First-principles data

HSE06@PBE run on GaBP2 (No. 156), +1.6% (0001) biaxial strain finished: computed smallest direct gap = 1.666 eV
PBEsol0 run on HfSnGe2O8 (No. 8) finished: computed smallest direct gap = 4.874 eV
mBJ run on Ag4TeO5 (No. 2), -1% (010) biaxial strain finished: computed smallest direct gap = 0.769 eV
LDA run on SiGe (No. 164) (remark: doubtful: the gap is so narrow that the bands may be crossed or inverted) finished: computed smallest direct gap = 0.066 eV
mBJ run on willemite-II Si3N4 finished: computed smallest direct gap = 5.523 eV [observed: Si3N4 (γ, spinel, Fd-3m): band gap = 5.05 eV (direct)]
B3LYP run on Zr2TiGeO8 (No. 8), under 20 GPa finished: computed smallest direct gap = 5.573 eV
r2SCANh run on NaCuClI (No. 160), under 2 GPa finished: computed smallest direct gap = 2.905 eV
GGA-PBEsol run on MgSiN2 (No. 156), lattice parameters set to MgGeN2 values finished: computed smallest direct gap = 1.021 eV [observed: MgSiN2 (Pna21): smallest direct gap = 6.35 eV (film, optical transmittance)]
optB88-vdW run on SnGeO4 (No. 13), -1.2% (100) biaxial strain finished: computed smallest direct gap = 1.925 eV
PBE+D3 run on SnSi3O8 (R3m) finished: computed smallest direct gap = 3.177 eV
GW (G0W0 from PBE) run on tetragonal BaTiO3 (P4mm), +0.8% uniaxial strain along [001] finished: computed smallest direct gap = 3.947 eV [observed: unstrained BaTiO3 (P4mm): smallest direct gap = 3.05 eV (298 K, optical absorption)]
GW (G0W0 from PBE) run on sphalerite ZnSe, +2% (001) biaxial strain finished: computed smallest direct gap = 2.174 eV [observed: unstrained ZnSe (zincblende, F-43m): band gap = 2.71 eV (300 K)]
AM05 run on ScInN2 (No. 6), under uniaxial strain of +3% in the [100] direction finished: computed smallest direct gap = 1.458 eV
HSE06@PBE run on WSSe (R3m) finished: computed smallest direct gap = 2.389 eV [observed: WSSe (alloy, P63/mmc): optical gap = 1.77 eV (1 layer, micro-photoluminescence peak)]
GGA-PBEsol run on MgHgSe2 (No. 156), under uniaxial strain of -0.75% in the [1-100] direction finished: computed smallest direct gap = 0.234 eV
LDA run on AuBiNH (R3m), on the lattice of AgBiNH (remark: doubtful: the gap is so narrow that the bands may be crossed or inverted) finished: computed smallest direct gap = 0.148 eV